First-principles data

- CuAu-type InCuS2: DFT (PBEsol) E_form -0.5 eV/atom [lab value: InCuS2 (I-42d): formation enthalpy -221.7 kJ/mol, or -0.5744 eV/atom]
- Rh5Mg (#189), +2% biaxial strain in the (0001) plane, other dimensions held: DFT-LDA electronic density of states near the Fermi level (within about 0.2 eV) 1.357 states/eV per atom
- PdMn2Ge (#123): HSE03 total magnetic moment per atom 2.1 μB/atom
- WLu6O12 (#148): r2SCAN meta-GGA crystal density 9.758 g/cm³, ⟨d_NN⟩ 2.064 angstrom, lattice parameter a 9.600 angstrom, cell length c 9.119 angstrom, avg. distance from Lu to its 7 NNs 2.303 angstrom [lab value: a = 9.618, c = 9.145 Å (powder)]
- Al4Ti2Zr (#139): r2SCAN+rVV10 E_form -0.5 eV/atom
- BaGe2O3 (#74): SevenNet-l3i5 (machine-learned potential) bulk modulus B 34 GPa
- TaIr (Cmcm): DFT (PBEsol) wavenumber of the lowest-lying optical phonon at the Brillouin zone centre (negative if imaginary) 101.0 cm⁻¹, total EPC strength λ 0.504, 300 K electron mean free path 5.919 nm
- Y2N (#164): WC electronic density of states near the Fermi level (within about 0.2 eV) 1.107 states/eV per atom, average Fermi velocity 2.594 10⁵ m/s